Computed values

SevenNet-l3i5 (machine-learned potential) predicts that Hg3Cd3STe5 in Pmmm (at 1.5 GPa) has a volume of 27.1 Å³/atom.
When AgNbO3 (Pbcm) is measured, the volume is 12.15 Å³/atom (292 K, diffraction). MACE-MPA-0 (machine-learned potential) predicts that cubic perovskite silver niobium oxide has a volume of 13.1 Å³/atom.
r2SCAN meta-GGA predicts that In3AlN4 in Pm (+1.5% biaxial strain in the (100) plane) has a volume of 14.5 Å³/atom.
vdW-DF-cx gives PbHgTe2 in R-3m, #166 (at a pressure of 2 GPa) a volume of 29.7 Å³/atom.
Experimentally, CdTe (F-43m) has a volume of 34.01 Å³/atom (diffraction). PET-OMat-S (machine-learned potential) gives cadmium(II) telluride (CdTe) a volume of 36.4 Å³/atom.
PET-OMat-S (machine-learned potential) gives Mn3Co2IrGe6 in Cmmm, #65 a volume of 15.1 Å³/atom.
DFT (PBEsol) gives SrNi2Ag3 in P6/mmm, #191 (-0.5% (0001) biaxial strain) a volume of 17.8 Å³/atom.
PET-OMat-S (machine-learned potential) predicts that RuAgCu in Imm2, #44 (at a pressure of 3 GPa) has a volume of 14.4 Å³/atom.
As measured, Ti3C2Si (P63/mmc) has a volume of 11.89 Å³/atom (diffraction). r2SCAN meta-GGA gives α-Ti3C2Si a volume of 12.0 Å³/atom.
DFT (PBEsol) gives CrFePt2 in P4/mmm, #123 a volume of 13.5 Å³/atom.
In experiments on unstrained KNbO3 (P4mm), the volume is 12.98 Å³/atom (diffraction). PET-OMAD-S (machine-learned potential) gives rhombohedral potassium niobium oxide in R3m, #160 (uniaxial strain ε = -2.4% along [11-20]) a volume of 12.8 Å³/atom.
Experiment gives unstrained CdS (F-43m) a volume of 24.81 Å³/atom (diffraction). PBEsol+D3 predicts that cadmium(II) sulfide (CdS) in P6_3/mmc, #194 (+3% (11-20) biaxial strain) has a volume of 20.3 Å³/atom.
MEAM (force field) gives TiCo in P-6m2 a volume of 13.2 Å³/atom.
DFT (PBE) gives Co4NiSi10 in C2/m, #12 (uniaxial strain ε = -0.8% along [001]) a volume of 12.9 Å³/atom.
PET-OMAD-S+D3(BJ) (machine-learned potential) gives In4Ga2As3Sb3 in C2, #5 (uniaxial strain ε = +2.4% along [001]) a volume of 28.4 Å³/atom.
r2SCAN meta-GGA gives MoNb5CN5 in P3m1 (at 8 GPa) a volume of 10.5 Å³/atom.